Calculated properties

Calculations on TlGaO$_{2}$ (Ima2, No. 46) with hybrid DFT (HSE06) yield a volume of 15.9 Å³/atom.

With r2SCAN+SOC, we obtain for the Ru$_{4}$CuAl$_{5}$(101) surface (P4/m, No. 83) (slab thickness = 11.0 Å) (remark: doubtful: it includes the strain energy of another functional's geometry) a surface energy of 2.76 J/m2.

With DFT (PBEsol), we obtain for Be2AlGaSi2N6 (P1) a longitudinal speed of sound in a polycrystal of 10.30 km/s, a transverse speed of sound in a polycrystal of 6.145 km/s and an elastic Debye temperature of 967.6 K.

Calculations on the point defect $\mathrm{V_{Nb}}^{0}$ (site 3 of 6) in Nb$_{14}$PtSn (Cmmm, No. 65) (32-site supercell, all Δμ = 0 relative to the elemental phases) with hybrid DFT (HSE06) (remark: doubtful: it includes the strain energy of another functional's geometry) yield a formation energy of 4.09 eV.

Calculations on the ScHf$_{3}$C$_{2}$S$_{2}$(11$\bar{2}$0) surface (P3m1, No. 156) (slab thickness = 8.4 Å) with DFT (r2SCAN) yield a surface energy of 2.37 J/m2.

Calculations on the KTlO$_{2}$(11$\bar{2}$0) surface (R$\bar{3}$m, No. 166) (slab thickness = 8.6 Å) with hybrid DFT (HSE06) yield an ionization potential of 5.28 eV.

With DFT (PBEsol), we obtain for Rb$_{2}$TiSb$_{2}$ (Ibam, No. 72) a formation energy of -0.41 eV/atom.

With MGGAC, we obtain for triiron aluminide (Fe$_{3}$Al) (P6$_{3}$/mmc, No. 194) a magnetic moment of 1.88 μB/atom. In the lab, Fe3Al (Fm-3m) shows a saturation moment per atom of 1.3 μB.

Calculations on the (110) surface of Zr2TiAl (Fm-3m) (4.8 Å film) with HSEsol yield a magnetic moment of 1.00 μB/atom.

Calculations on rocksalt cadmium sulfide with PET-OMat-S (machine-learned potential) yield a volume of 20.8 Å³/atom. In experiments on CdS (F-43m), the volume is 24.81 Å³/atom (diffraction).

Calculations on the point defect $\mathrm{Al_{Pb}}$ in pyrite-type lead dioxide (1/16 substitution) with PET-OMat-S+D3(BJ) (machine-learned potential) yield a substitution energy of -3.23 eV.

With optPBE-vdW, we obtain for V$_{2}$Ru$_{3}$Zn (P4/mmm, No. 123) a density of states within about 0.4 eV of the Fermi level of 0.716 states/eV per atom.